DFT results

Within PBE+D3(BJ), As₂Br₂PtTa (Pm) is found to have an enthalpy of formation of -0.34 eV/atom. Cr5P4I4 (P3m1) (+3% biaxial strain in the (0001) plane, other dimensions held) was studied in SevenNet-l3i5 (machine-learned potential), where its strain energy per atom equals 14.17 meV per atom and its avg. in-plane stress (+ = tension) equals 3.022 GPa. CaMg2Ni9 (R-3m) was studied in DFT (PBE), where its net magnetic moment μ equals 0.00 μB/atom. Re₄S₃Se₃Te₂ (Pm) was studied in PBE+D3(BJ), where its DOS near EF (about ±0.4 eV) equals 0.313 states/eV per atom. Within DFT (PBE), AlCo (P3̄m1) is found to have a net magnetic moment μ of 0.72 μB/atom. Within HSE06+D3(BJ)-ATM, GaN₈Sc₄Y₃ (Pmmm) (-2% uniaxial deformation along [100]) is found to have a calculated band gap of 1.07 eV. Within DFT (PBE), BC₂Na₂Tl (P6̄m2) is found to have a DOS near EF (about ±0.2 eV) of 0.256 states/eV per atom. Within DFT (PBE), NbO₈TiV₂ (Cmmm) (remark: doubtful: it includes the strain energy of another functional's geometry) is found to have an enthalpy of formation of -2.56 eV/atom. Within DFT (PBEsol), β-tin Si (I41/amd) (+1.2% uniaxial strain along [110]) is found to have a lowest optical-branch frequency at the BZ center (negative for an imaginary mode) of 123.5 1/cm. Within DFT (PBEsol), GaInSb₂ (P3m1) (remark: without LO-TO splitting) is found to have a maximum zone-center phonon frequency (no LO-TO splitting) of 204 1/cm. Within optB86b-vdW, a sheet of VSnSe4 (+0.75% biaxial strain in its plane) is found to have an E_vac − EF of 5.69 eV. Within DFT (r2SCAN), AsGa₂InP₂ (I4̄m2) is found to have an enthalpy of formation of -0.43 eV/atom. Within PBE+D3(BJ), As₂Ga₄NP (Aem2) (remark: doubtful: it includes the strain energy of another functional's geometry) is found to have an energy difference ΔE with respect to the I4̄ ordered configuration of 0.149 meV per atom. AlCs₂CuI₆ (Fm3̄m) was studied in DFT (PBEsol) (remark: doubtful), where its DOS near EF (about ±0.2 eV) equals 0.135 states/eV per atom. ZrRuP (Pnma) (-0.5% uniaxial strain along [001]) was studied in DFT (r2SCAN), where its calculated band gap equals 0.00 eV. In the lab, unstrained ZrRuP (Pnma) shows a band gap of 0 eV (a metal, no gap). Within DFT (PBEsol), C₂SiTa (P3m1) (ordering with P3m1 symmetry, 12% of pairs unlike) is found to have a volume per atom of 12.1 Å³/atom.